{"formula": "Fe2Si", "sg": "P-3m1, #164", "case": "under biaxial strain of -0.5% in the (0001) plane", "xc": "SevenNet-l3i5 (machine-learned potential)", "V/N [Å³ per atom]": 10.7}
{"formula": "Pd6AgAu3Sn2", "sg": "Cm, #8", "xc": "DFT-HSE06", "V/N [Å³ per atom]": 16.6}
{"formula": "Ga2Al4P5As", "sg": "P3m1, #156", "xc": "r²SCAN+D3(BJ)", "minimum optical phonon frequency ω_min at the Γ point (imaginary modes negative) [cm^-1]": 53.49, "mean electronic dielectric constant ε∞": 8.127, "directionally averaged long-wavelength refractive index": 2.851, "linear birefringence (e-ray index minus o-ray index)": -0.006}
{"formula": "Co4AlIn2Ge", "sg": "Pmmm, #47", "xc": "CHGNet 0.3.0 (machine-learned potential)", "V/N [Å³ per atom]": 13.6}
{"formula": "TiNbC2", "sg": "Pmm2, #25", "case": "using the WNbC2 cell parameters", "xc": "DFT-r2SCAN", "theoretical band-gap energy [eV]": 0.00}
{"formula": "MgSnO3", "sg": "P21/m, #11", "case": "uniaxial strain ε = -1.6% along [010]", "xc": "BEEF-vdW", "V/N [Å³ per atom]": 13.6}
{"formula": "monoclinic HfO2", "sg": "P21/c, #14", "case": "under biaxial strain of -1% in the (010) plane", "xc": "DFT-PBEsol", "remark": "without LO-TO splitting", "top zone-centre optical mode [cm^-1]": 767, "experiment": "unstrained HfO2 (P21/c): highest zone-centre phonon = 773 cm⁻¹ (Raman scattering)"}
{"formula": "RbRhSe2", "sg": "R-3m", "xc": "DFT-r2SCAN", "V/N [Å³ per atom]": 24.1}